TiAg4S4 in I-42m by r2SCAN meta-GGA -> volume per atom 21.7 A^3/atom
ZnZrMg in P4/nmm by HSE06 hybrid DFT -> volume per atom 19.9 A^3/atom
Zn2HgCd3TeSe5 in Cm by r2SCAN meta-GGA -> volume per atom 27.8 A^3/atom
AgLaTe2 in R-3m by optB88-vdW -> volume per atom 31.4 A^3/atom
Lu3Ca in P-6m2 by r2SCAN-L -> volume per atom 31.3 A^3/atom
AlIn4P4Sb in Imm2, uniaxial [010] strain of +1.5% by PET-OMAD-S (machine-learned potential) -> volume per atom 26.0 A^3/atom
CaF2 in P4_2/mnm by r2SCAN meta-GGA -> volume per atom 16.0 A^3/atom [experimental value: CaF2 (Fm-3m): volume 13.50 Å³/atom (100 K, diffraction)]
CsAgSe in P4/nmm by r2SCANh -> volume per atom 30.8 A^3/atom
Ca2Sr2RbCs3As4 in Fmm2 by DFT (PBEsol) -> volume per atom 37.4 A^3/atom
Al3As2Sb in I-4m2, +1.5% biaxial strain in the (110) plane by r2SCAN meta-GGA -> volume per atom 25.4 A^3/atom
paramontroseite VO2 in Pnma, +1.2% (010) biaxial strain by SevenNet-0 (machine-learned potential) -> volume per atom 11.5 A^3/atom [experimental value: unstrained VO2 (Pnma): volume 11.21 Å³/atom (diffraction)]
MgCa3Se4 in Imm2 by DFT (PBEsol) -> volume per atom 29.3 A^3/atom
orthorhombic tridymite (SiO2) in C222_1, -1% (100) biaxial strain by r2SCAN meta-GGA -> volume per atom 14.5 A^3/atom [experimental value: unstrained SiO2 (C2221): volume 15.08 Å³/atom (diffraction)]
GaAuSr4 in P4/mmm by SG4 -> volume per atom 35.5 A^3/atom
Ta2GeB in P6_3/mmc by HISS+SOC -> volume per atom 14.5 A^3/atom
MgLi2SiSe4 in I-4 by DFT (PBEsol) -> volume per atom 23.4 A^3/atom
V3NbS10 in Pm by r2SCAN+D3(BJ) -> volume per atom 20.9 A^3/atom
BC8 Si, +1.5% (110) biaxial strain by optPBE-vdW -> volume per atom 19.2 A^3/atom [experimental value: unstrained Si (Ia-3): volume 18.26 Å³/atom (diffraction)]
GaMo2C in R3m by PET-OMAD-S (machine-learned potential) -> volume per atom 12.9 A^3/atom
Al5W in R32, uniaxial [1-100] strain of +3.6% by HSE06 hybrid DFT -> volume per atom 15.5 A^3/atom
TiSrF6 in Fm-3m by HSE06 hybrid DFT -> volume per atom 19.8 A^3/atom
VAg2PO6 in C2/m, -2% (010) biaxial strain by MACE-MPA-0 (machine-learned potential) -> volume per atom 12.9 A^3/atom [experimental value: unstrained VAg2PO6 (C2/m): volume 12.33 Å³/atom (diffraction)]
ZnTlAlSe3Te in P1 by B3LYP -> volume per atom 29.8 A^3/atom
Al3AuRu2 in P4/mmm by DFT (PBEsol) -> volume per atom 13.9 A^3/atom
GaInTe3 in P2_1/m by DFT-LDA -> volume per atom 31.3 A^3/atom
WMoVCrC2 in P4mm by optB88-vdW -> volume per atom 11.2 A^3/atom
NiAs-type SnPt, +0.75% (0001) biaxial strain by HSE06 hybrid DFT -> volume per atom 20.4 A^3/atom [experimental value: unstrained SnPt (P63/mmc): volume 19.91 Å³/atom (diffraction)]
NaK2Br3 in Immm by vdW-DF -> volume per atom 34.7 A^3/atom
Sr3MgN in Pm-3m by r2SCAN meta-GGA -> volume per atom 30.8 A^3/atom
Ag3Cu2La in P6/mmm by HSE03+SOC -> volume per atom 19.6 A^3/atom
delta-WC by SCAN -> volume per atom 10.3 A^3/atom [experimental value: volume 10.38 Å³/atom (diffraction)]
Pd3Na2 in C2/m by DFT (PBEsol) -> volume per atom 20.1 A^3/atom